gamma-trilithium phosphate, +2% isotropic strain within the (010) plane by PBEsol -> volume 10 Å³ per atom; vs experiment: unstrained Li3PO4 (Pnma): volume 9.83 Å³/atom (diffraction)
La4PdPt3Si4 (P1), P1 order by PET-OMat-S (machine-learned potential) -> volume 22 Å³ per atom
BaAsP2 (P-1) by PBEsol -> volume 25 Å³ per atom
TlAuSe (P4/nmm, No. 129) by optB88-vdW (remark: doubtful: it relaxed to a cell whose proportions differ from the given one's by over 8%) -> volume 26 Å³ per atom
Pb2BiNbO6 (C2/m, No. 12) by PBEsol -> volume 15 Å³ per atom
TiSn2S3Se3 (R3, No. 146), -1% strain applied along the [11-20] axis by r2SCAN+D3(BJ) -> volume 24 Å³ per atom
MgGa2HfN4 (P2/m, No. 10) by PET-MAD-S 1.6 (machine-learned potential) -> volume 10 Å³ per atom
CuPtAl12 (R-3, No. 148) by EAM (force field) -> volume 16 Å³ per atom
LaCoIrAsP (C222, No. 21) by HSE06 -> volume 18 Å³ per atom
C3BrN (P21/m, No. 11), at a pressure of 4 GPa by HSE06+D3 -> volume 16 Å³ per atom
VTe2 (P-6m2), spins ferromagnetic by rev-vdW-DF2 -> volume 26 Å³ per atom; vs experiment: VTe2 (C2/m): volume 24.47 Å³/atom (diffraction)
Zr3Ni (Pm-3n, No. 223) by r2SCAN -> volume 19 Å³ per atom
K2LiTiCl6 (P-3m1, No. 164) by SevenNet-0 (machine-learned potential) -> volume 26 Å³ per atom
In3Ga4P6As (R3m), +1% biaxial strain in the (0001) plane by r2SCAN -> volume 23 Å³ per atom
WCo3Si5 (I-4m2, No. 119), +1.6% isotropic strain within the (001) plane by r2SCAN+rVV10 -> volume 13 Å³ per atom
ZrNi2Si2 (I4/mmm) by PBEsol -> volume 13 Å³ per atom; vs experiment: volume 13.61 Å³/atom (diffraction)